First-principles data

| Compound | Space group | Case | Functional | Remark | Result | observed |
|---|---|---|---|---|---|---|
| ordered In0.5Al0.25Ga0.25Se0.5Te0.5 | - | two-dimensional crystal | PBE | doubtful | ionization energy 5.61 eV | - |
| BaSrZr2O6 | Fmm2 | - | PBEsol | doubtful: the cells may differ in a second way, such as a distortion that only some of them made, so their differences needn't come from the stated change | density 5.919 g/cm³; mean distance to the nearest neighbour 2.209 Å | - |
| V3NbS4Se4 | P-6m2 | - | MACE-MPA-0 (machine-learned potential) | doubtful: it includes the strain energy of another functional's geometry | energy of formation -0.80 eV/atom | - |
| BaPd2PAs | P4/mmm | +1% (001) biaxial strain | PBEsol | - | energy relative to the unstrained cell 1.366 meV/atom; mean in-plane stress, positive in tension 1.264 GPa | - |
| SnZnTe2 | P-6m2 | - | rVV10 | - | volume 37.4 Å³/atom | - |
| AgGaSSe | C2 | C2 configuration | PET-OMAD-S (machine-learned potential) | - | volume 22.6 Å³/atom | - |
| Ba2SnTiO6 | P4mm | - | r²SCAN | - | mean electron mass 0.52 m_e | - |
| ZrCr2MoN4 | P3m1 | - | PET-OMat-S (machine-learned potential) | not the ground state | elastic constant C44 202.0 GPa; Poisson's ratio (Hill average) 0.231; longitudinal speed of sound in a polycrystal 7.738 km/s; transverse speed of sound in a polycrystal 4.578 km/s; elastic Debye temperature 701.9 K | - |
| Mo3Zr2N5 | R-3m | in the unit cell of Hf3Zr2N5 | LDA | - | density of states within about 0.2 eV of the Fermi level 0.547 states/eV per atom | - |
| ordered SnS0.125Se0.625Te0.25 | Pm | in the unit cell of Ge8SSe5Te2 | LDA | - | density of states within about 0.4 eV of the Fermi level 0.102 states/eV per atom | - |
| ZnGeSe2 | P4mm | - | PBE | - | density of states within about 0.2 eV of the Fermi level 0.224 states/eV per atom; mean Fermi velocity 5.576 10⁵ m/s | - |
| ordered NbMoS1.5Se2.5 | P3m1 | - | r²SCAN | doubtful | density of states within about 0.4 eV of the Fermi level 0.350 states/eV per atom | - |
| ordered In0.125Ga0.75Al0.125N | Pm | +1% equibiaxial strain in (010), other strain components zero | LDA | - | computed band gap 1.33 eV | - |
| Ti2Sn2S5Te3 | Pm | -2.4% biaxial strain in the (001) plane | PBE+D3(BJ) | - | density of states within about 0.4 eV of the Fermi level 0.370 states/eV per atom; energy relative to the unstrained cell 10.80 meV/atom; mean in-plane stress, positive in tension -2.998 GPa | - |
| MnO2 (manganese(IV) oxide) | Fd-3m | - | PW91 | - | net moment 1.00 μB/atom | - |
| ordered Hg0.5Zn0.5S | R3m | - | HSE06 | - | computed band gap 1.16 eV | - |
| WMoN2 | Pmm2 | +0.75% uniaxial strain along [100] | PBE | - | volume 10.3 Å³/atom | - |
| Sr2NiMoS6 | Fm-3m | - | LDA | doubtful: it includes the strain energy of another functional's geometry | energy of formation -1.02 eV/atom | - |
| Ru2CuNi | P2/m | P = 5 GPa | PBEsol | - | lattice constant a 4.482 Å; lattice constant b 2.582 Å; lattice constant c 4.436 Å; density 11.15 g/cm³; mean distance to the nearest neighbour 2.566 Å; mean distance from the Cu site to its 12 nearest neighbours 2.576 Å | - |
| Fe3NiB2 | Fmm2 | - | LDA | - | volume 8.3 Å³/atom | - |
| Zn4Ga2O7 | P63/mmc | uniaxial ε_[11-20] = +1.5%, ε_⊥ = 0 | PBEsol | - | mean distance to the nearest neighbour 1.965 Å; shortest distance from Ga to its first shell of neighbours 1.860 Å; longest distance from Ga to its first shell of neighbours 2.098 Å | - |
| Hg2GeSe4 | I-4 | +0.5% (100) biaxial strain | r²SCAN | - | volume 27.4 Å³/atom | unstrained Hg2GeSe4 (I-4): volume = 25.93 Å³/atom (diffraction) |
| WMoSe4 | P-6m2 | -1% biaxial strain in the (0001) plane | GFN1-xTB (tight binding) | - | hole mass (harmonic mean over directions) 0.736 m_e; energy relative to the unstrained cell 2.166 meV/atom; mean in-plane stress, positive in tension -1.824 GPa | - |
| Y2Ni12As7 | P-6 | +2% biaxial strain in the (0001) plane, other dimensions held | PBE | - | density of states within about 0.4 eV of the Fermi level 0.645 states/eV per atom; energy relative to the unstrained cell 10.71 meV/atom; mean in-plane stress, positive in tension 6.037 GPa | - |
| Cu2NCl | C2 | - | PET-MAD-S 1.6 (machine-learned potential) | - | volume 14.3 Å³/atom | - |
| ordered Sn0.25Si0.25Ge0.5 | P-4m2 | +1% (001) biaxial strain | LDA | - | energy relative to the unstrained cell 1.651 meV/atom; mean in-plane stress, positive in tension 1.075 GPa | - |
| BiGaO3 | R3c | -0.75% (0001) biaxial strain | HSE06@PBE | - | computed band gap 4.31 eV | - |
| ordered PdSi0.5Ge0.5 | P21 | ε_[010] = -1%, uniaxial | PBEsol | doubtful: it relaxed to a cell whose proportions differ from the given one's by over 8% | volume 14.9 Å³/atom | - |
| ordered MoS1.5Te0.5 | P3m1 | -4.5% (0001) biaxial strain | GW (G₀W₀@LDA) | - | computed smallest direct gap 1.306 eV | - |
| Au3Cu3Sn5Bi | P3m1 | - | PBEsol | - | energy of formation -0.12 eV/atom | - |
| wurtzite zinc monoselenide | - | -0.75% (0001) biaxial strain | PBEsol | - | volume 22.2 Å³/atom | unstrained ZnSe (P63mc): volume = 22.39 Å³/atom (diffraction) |
| PbCd3Se2Te2 | Pm | -0.8% (010) biaxial strain | PBE | - | energy relative to the unstrained cell 0.727 meV/atom; mean in-plane stress, positive in tension -0.361 GPa | - |